- half-Heusler BiMgCu (#216): PET-OMat-S (machine-learned potential) volume 22.2 Å3/atom
- LiO (lithium peroxide) (#136): WC volume 9.7 Å3/atom; vs measured: LiO (P63/mmc): volume 8.47 Å³/atom (diffraction)
- RhRu (#59): DFT (PBEsol) volume 13.4 Å3/atom
- ZnAu3 (Pm-3m): HSEsol volume 16.2 Å3/atom; vs measured: ZnAu3 (Cmce): volume 16.26 Å³/atom (diffraction)